compound, symmetry, system, method, atomic volume [Å³/atom], measured
monoclinic In₂PbBi₂, C2/m, -, DFT (r2SCAN), 30.3, -
CuSiP2, P-4m2, -, r²SCAN-L, 17.6, -
tetragonal CsKRb₂Li₄Te₄, I4mm, -0.75% biaxial strain in the (001) plane, PET-OMat-S (machine-learned potential), 32.9, -
orthorhombic Al₂Ga₂SbAs₃, Pmm2, +1.5% biaxial strain in the (001) plane, DFT-LDA, 24.0, -
tetragonal BaTaRuAs₂, I4̄m2, -, mBEEF, 22.2, -
Hg4SSe3, R3m, -, Stillinger-Weber (force field), 27.3, -
hexagonal CoTe, P6₃/mmc, -, MS-PBEl, 16.9, -
cubic NbO, Pm3̄m, -1% uniaxial strain along [111], DFT (PBEsol), 12.2, unstrained NbO (Pm-3m): volume = 12.44 Å³/atom (diffraction)
monoclinic CdGe₂I₆, C2/m, -, r²SCAN+rVV10+SOC, 35.8, -
B2 NiAl, -, -1% uniaxial strain along [110], EAM (force field), 11.3, unstrained NiAl (Pm-3m): volume = 11.96 Å³/atom (diffraction)
orthorhombic TaNb₂Sb₃, Imm2, -, DFT (PBEsol), 20.7, -
tetragonal Ru₂AuGa₄, I4/mmm, -, DFT (PBEsol), 15.6, -
cubic NiAlGe, F4̄3m, at 8 GPa, DFT-LDA, 13.3, -
tetragonal Ta₂Co, I4/mcm, -, SCAN+rVV10, 14.9, volume = 15.49 Å³/atom (diffraction)
trigonal Y₃AsTe₂, P3̄m1, +0.75% biaxial strain in the (0001) plane, r²SCAN+SOC, 27.9, -
4H-SiC, -, +2.4% uniaxial strain along [11-20], DFT (PBEsol), 10.5, unstrained SiC (R3m): volume = 10.33 Å³/atom (diffraction)
monoclinic Au₂HgGeS₂Se₂, C2, -, DFT (r2SCAN), 26.5, -
TaNb3Mo4, Pmmm, -, hybrid DFT (HSE06), 16.5, -
AuVS2, R-3m, -, DFT (PBEsol), 16.2, AuVS2 (P63/mmc): volume = 16.49 Å³/atom (diffraction)
half-Heusler CoNbSb, F4̄3m, -, hybrid DFT (HSE06), 17.1, -
rhombohedral In₂Al₂P₃Sb, R3m, +1% biaxial strain in the (11-20) plane, hybrid DFT (HSE06), 25.5, -
rhombohedral Cd₂Zn₃S₂Te₃, R3m, +2.4% biaxial strain in the (0001) plane, Stillinger-Weber (force field), 27.5, -
trigonal SrLaPt₂Ga₂, P3̄m1, -, AM05, 22.8, -
rhombohedral InGaAl₃N₅, R3m, -, PET-MAD-S 1.6 (machine-learned potential), 11.6, -
tetragonal Li₂YLuS₄, I4̄m2, -, PET-MAD-S 1.6+D3(BJ) (machine-learned potential), 19.6, -
D022 VAl₃, I4/mmm, +1% biaxial strain in the (110) plane, AM05, 14.7, -
rhombohedral Cd₃Zn₂S₄Se, R3m, -1.5% uniaxial strain along [11-20], BEEF-vdW, 24.6, -
monoclinic Al₂S₃, C2/m, -, DFT (r2SCAN), 18.0, -
Sr2AuSb, Fm-3m, -, GAM, 32.9, -
tetragonal TaRu₂Pt, I4̄m2, -, DFT (r2SCAN), 14.8, -
orthorhombic Mg₂GeO₄, Cmc2₁, -, DFT (PBEsol), 9.4, Mg2GeO4 (Fd-3m): volume = 10.01 Å³/atom (diffraction)
orthorhombic Ta₅Nb, Cmmm, -, DFT (PBEsol), 17.6, -